Simulation summary

Formula & Symmetry & System & measured & Theory & Remark & Result \\
\hline
Ga2Al3P5 & R3m & - & - & DFT-r2SCAN & - & unit-cell parameter a 3.864 Å; c-axis length 47.30 Å; volumetric mass density 3.057 g/cm³; mean distance to the closest neighbouring atom 2.365 Å; shortest P–neighbor distance in the first coordination shell 2.363 Å; maximum first-shell bond length around phosphorus 2.371 Å \\
Li2Au2La & I4/mmm, #139 & - & - & DFT-HSE06 & - & c33 71.36 GPa; c44 18.07 GPa; Poisson's ratio νH in the Hill approximation 0.334; polycrystalline longitudinal sound velocity 2.949 km/s; polycrystalline transverse sound velocity 1.472 km/s; elastic Debye temperature θD 177.0 K \\
Ti2Fe & I4/mmm & +0.5% biaxial strain in the (110) plane & - & PET-OMat-S (machine-learned potential) & - & strain energy per atom 0.432 meV per atom; mean biaxial stress (tension positive) 0.951 GPa \\
CuNi2IO6 & R3 & - & - & PET-OMat-S (machine-learned potential) & without LO-TO splitting & highest Γ-point phonon frequency 511 1/cm \\
Co5Pt2Fe7 & P4/mmm, #123 & at 12 gigapascals & - & SevenNet-0 (machine-learned potential) & doubtful: it relaxed to a cell whose proportions differ from the given one's by over 8% & volume per atom 10.7 Å^3/atom \\
Ba2CdN2 & I4/mmm & -0.5% uniaxial strain along [110] & - & DFT-r2SCAN & doubtful & directionally averaged hole effective mass (harmonic mean) 0.715 m_e \\
Ag3Cs2FrSb2 & R-3m, #166 & - & - & DFT-PBEsol & - & volumetric mass density 6.097 g/cm³; mean distance to the closest neighbouring atom 3.149 Å; unit-cell parameter a 6.590 Å; c-axis length 22.94 Å; average distance from the Cs site to its 14 nearest neighbors 3.922 Å \\
Pt2Mo & Immm, #71 & at 8 gigapascals & - & DFT-r2SCAN & - & calculated electronic band gap 0.00 eV \\
In8La2SrBa5 & I4/mmm, #139 & - & - & DFT-r2SCAN & - & unit-cell parameter a 5.885 Å; c-axis length 33.29 Å; volumetric mass density 5.675 g/cm³; mean distance to the closest neighbouring atom 3.539 Å \\
PbH3Br & Cmc21, #36 & - & - & rev-vdW-DF2 & - & directionally averaged hole effective mass (harmonic mean) 1.259 m_e \\
SnCoLa5 & P4/mmm, #123 & biaxial ε∥ = -2.4%, (001) plane & - & DFT-PBEsol & - & volume per atom 27.3 Å^3/atom \\
CO2 & P42/mnm & at 1.5 GPa & - & MGGAC & - & average electron effective mass 0.71 m_e \\
NbAl2Co & I4/mmm & no spin & - & WC & doubtful: it includes the strain energy of another functional's geometry & energy relative to the ferromagnetically initialized state 10.73 meV per Co atom \\
Cd2Hg2SeTe3 & P3m1 & - & - & Stillinger-Weber (force field) & without LO-TO splitting & highest Γ-point phonon frequency 204 1/cm \\
C6H4S4 & P21/c & at 3 GPa & C6H4S4 (P21/c) at ambient pressure: volume = 13.96 Å³/atom (150 K, diffraction) & r²SCAN+D3(BJ) & - & volume per atom 11.7 Å^3/atom \\
AuRh6Cr & P4/mmm, #123 & - & - & DFT-PBEsol & - & lowest Γ-point phonon frequency excluding acoustic modes (imaginary reported as negative) 86.91 1/cm \\
Rh3Mn2Mg & P4/mmm, #123 & - & - & DFT-PBEsol & - & enthalpy of formation -0.21 eV/atom \\
Ni4CaSb2 & R-3m, #166 & - & - & DFT (LDA) & - & electronic DOS in a window of about ±0.2 eV centered on the Fermi energy 0.595 states/eV per atom \\
InAl & Pmma, #51 & - & - & DFT-PBEsol & - & electronic DOS in a window of about ±0.4 eV centered on the Fermi energy 0.460 states/eV per atom \\
Pb5Se4Te & I4/m, #87 & - & - & rVV10 & - & volume per atom 31.4 Å^3/atom \\
NiFeZr4Sb2 & Pm, #6 & - & - & DFT-r2SCAN & - & enthalpy of formation -0.54 eV/atom \\
Zr6IrSb2 & P-62m & -2.4% biaxial strain in the (0001) plane & - & DFT-r2SCAN & - & electronic DOS in a window of about ±0.2 eV centered on the Fermi energy 0.860 states/eV per atom; strain energy per atom 18.22 meV per atom; mean biaxial stress (tension positive) -5.407 GPa \\
AgCo2Nb & Fm-3m, #225 & - & - & PET-OMat-S (machine-learned potential) & - & arithmetic mean of the Voigt and Reuss shear moduli 50.00 GPa; Young's modulus E in the Hill approximation 137.5 GPa; c11 209.5 GPa; c12 170.9 GPa; c44 92.59 GPa; Poisson's ratio νH in the Hill approximation 0.375 \\
ethylene glycol (C2H6O2) & - & - & - & rVV10 & - & average electron effective mass 1.51 m_e \\